DFT results

Formula  Space group  Functional  Static dielectric constant ε_0  lab value
gahnite (Al2ZnO4)  -  HSEsol  8.3  static permittivity 8.5 (microwave dielectric measurement)
orthorhombic FeTmO3  Pnma  HSE06  26.0  -
InN  -  HSEsol  11.9  static permittivity 13.1
AlN  -  PBE+D3  8.6  static permittivity 8.5 (hexagonal)